{"formula": "Li₂PbGeS₄", "sg": "I-42m, tetragonal", "case": "+2.4% [001] uniaxial strain, lateral dimensions fixed", "xc": "r2SCAN", "mean nearest-neighbor separation [angstrom]": 2.390, "minimum first-shell distance around Pb [angstrom]": 3.075, "d_max from Pb to its first coordination shell [angstrom]": 3.297}
{"formula": "Sb₂CrO₂Te₃", "sg": "I4/mmm, tetragonal", "case": "same cell size and shape as Sb₂CrO₂Se₃", "xc": "PBEsol", "density of electronic states g(E) within roughly 0.2 eV on either side of the Fermi level [states/eV per atom]": 0.462, "near-EF spin polarization [%]": 35.80, "maximum local spin moment [Bohr magnetons]": 2.622}
{"formula": "CsKLi2ZrTe4", "sg": "P2", "xc": "HSE06", "lowest Γ-point phonon frequency excluding acoustic modes (imaginary reported as negative) [cm⁻¹]": 23.50}
{"formula": "Cu₂AgZn", "sg": "P4/mmm, tetragonal", "xc": "PBEsol", "B0 [GPa]": 137}
{"formula": "Hf2GeN4", "sg": "I-42d", "xc": "MS-PBEl", "mh* (harmonic average over directions) [m0]": 0.784}
{"formula": "ordered In₀.₅Ga₀.₅N", "sg": "R-3m, rhombohedral", "measured": "In0.5Ga0.5N (alloy, wurtzite, P63mc): band gap = 1.75 eV (film, 295 K, optical absorption)", "xc": "HSE12s", "theoretical minimum direct energy gap [eV]": 2.031}
{"formula": "NiIr5", "sg": "P-6m2", "xc": "PET-OMat-S (machine-learned potential)", "polycrystalline shear modulus in the Voigt-Reuss-Hill approximation [GPa]": 119.0, "Young's modulus E in the Hill approximation [GPa]": 316.6, "elastic tensor component C11 [GPa]": 530.7, "elastic tensor component C12 [GPa]": 208.0, "elastic tensor component C13 [GPa]": 201.5, "elastic tensor component C33 [GPa]": 511.6}
{"formula": "Nb3WAl2", "sg": "P4/mmm", "xc": "PBEsol", "density of electronic states g(E) within roughly 0.4 eV on either side of the Fermi level [states/eV per atom]": 0.752, "highest Γ-point phonon frequency of the simulation cell [cm⁻¹]": 326.8}
{"formula": "NbPd", "sg": "P4/nmm, tetragonal", "xc": "LDA", "density of electronic states g(E) within roughly 0.2 eV on either side of the Fermi level [states/eV per atom]": 0.800, "average vF [10⁵ m/s]": 3.645, "elastic tensor component C11 [GPa]": 246.6, "elastic tensor component C12 [GPa]": 263.0, "elastic tensor component C13 [GPa]": 168.3, "elastic tensor component C33 [GPa]": 327.8}
{"formula": "Pb₄SnSe₂Te₃", "sg": "R3m, rhombohedral", "case": "(0001) in-plane biaxial strain of -4.5%", "xc": "GFN1-xTB (tight binding)", "strain-induced change in total energy [meV/atom]": 26.79, "average in-plane stress (tensile positive) [GPa]": -3.336}
{"formula": "ordered In₀.₄Al₀.₆As₀.₄Sb₀.₆", "sg": "R3m, rhombohedral", "xc": "optB86b-vdW", "formation energy from the elements [eV per atom]": -0.2}
{"formula": "LuNi4Sn", "sg": "F-43m", "xc": "rMS-RPBEl", "formation energy from the elements [eV per atom]": -0.4}
{"formula": "NaLi₂Sb", "sg": "Fm-3m, cubic", "xc": "LDA", "theoretical electronic band gap [eV]": 0.6}
{"formula": "Zr₂Al", "sg": "I4/mcm, tetragonal", "case": "uniaxially strained by +3% along [100]", "xc": "LDA", "density of electronic states g(E) within roughly 0.2 eV on either side of the Fermi level [states/eV per atom]": 1.208}
{"formula": "HfCo₃", "sg": "Pm-3m, cubic", "measured": "HfCo3 (C15, Fd-3m): saturation moment per atom = 0.09 μB", "xc": "LDA", "net spin moment [μB/atom]": 0.2}
{"formula": "Au₂Al", "sg": "P-62m, hexagonal", "measured": "Au2Al (γ): formation enthalpy = -0.3617 eV/atom", "xc": "optB88-vdW", "formation energy from the elements [eV per atom]": -0.3}
{"formula": "RuIr", "sg": "P3m1", "xc": "r2SCAN", "formation energy from the elements [eV per atom]": 0.0}
{"formula": "Pd₃Au₃Cu₃InSn₂", "sg": "P-1, triclinic", "xc": "PBEsol", "formation energy from the elements [eV per atom]": -0.2}
{"formula": "NaLaSe₂", "sg": "R-3m, rhombohedral", "xc": "LDA", "V/N [Å³/atom]": 27}
{"formula": "MgSiP₂ (magnesium silicon phosphide)", "sg": "Cm, monoclinic", "measured": "MgSiP2 (I-42d): volume = 20.65 Å³/atom (diffraction)", "xc": "LDA", "V/N [Å³/atom]": 20}
{"formula": "delta-Pd₂Al₃", "sg": "P-3m1, trigonal", "case": "+2% (11-20) biaxial strain, out-of-plane dimension fixed", "xc": "EAM (force field)", "strain-induced change in total energy [meV/atom]": 6.344, "average in-plane stress (tensile positive) [GPa]": 2.767}
{"formula": "ordered MgS₀.₅Se₀.₅", "sg": "R-3m, rhombohedral", "case": "(0001) in-plane biaxial strain of -0.5%", "xc": "RS-DDH", "theoretical minimum direct energy gap [eV]": 3.914}
{"formula": "In2Ga3As5", "sg": "I-4m2", "case": "on the lattice of In2Ga3Sb5", "measured": "unstrained In0.4Ga0.6As (alloy, F-43m): highest zone-centre phonon = 260 cm⁻¹ (far-infrared reflectivity)", "xc": "PBEsol", "remark": "without LO-TO splitting", "highest-frequency Γ mode without LO–TO splitting [cm⁻¹]": 200}
{"formula": "KC2N2Br", "sg": "C2/m", "xc": "AFQMC", "cohesive energy (E_coh) [eV per atom]": 4.433}
{"formula": "GaBP₂", "sg": "P-4m2, tetragonal", "case": "uniaxially strained by +1% along [001]", "xc": "optPBE-vdW", "V/N [Å³/atom]": 16}
{"formula": "Ta₅WLi₄", "sg": "Cmmm, orthorhombic", "xc": "r2SCAN", "density of electronic states g(E) within roughly 0.4 eV on either side of the Fermi level [states/eV per atom]": 0.702, "highest Γ-point phonon frequency of the simulation cell [cm⁻¹]": 413.4, "energy of mixing ΔE_mix (reference states: Ta₃Li₂ and W₃Li₂, both in space group I4/mmm) [meV/atom]": -46.50}
{"formula": "Sn₄Ge₇Si", "sg": "P3m1, trigonal", "xc": "PBEsol", "elastic-constant Debye temperature TD [K]": 257.5}
{"formula": "GaO (gallium monoxide)", "sg": "F-43m, cubic", "xc": "r2SCAN", "density [g cm⁻³]": 5.220, "mean nearest-neighbor separation [angstrom]": 2.069, "lattice parameter a [angstrom]": 4.778, "shortest Ga–X distance (X any atom) [angstrom]": 2.069}
{"formula": "CsHg₂", "sg": "Imma, orthorhombic", "xc": "LDA", "V/N [Å³/atom]": 33}
{"formula": "AlB₄N₅", "sg": "I-4m2, tetragonal", "case": "(001) in-plane biaxial strain of -1.5%", "xc": "r2SCAN", "theoretical electronic band gap [eV]": 3.7}
{"formula": "ScInTe₃", "sg": "P2₁/m, monoclinic", "xc": "PBEsol", "V/N [Å³/atom]": 33}
{"formula": "Sn₂InN", "sg": "R-3m, rhombohedral", "xc": "rev-vdW-DF2", "V/N [Å³/atom]": 21}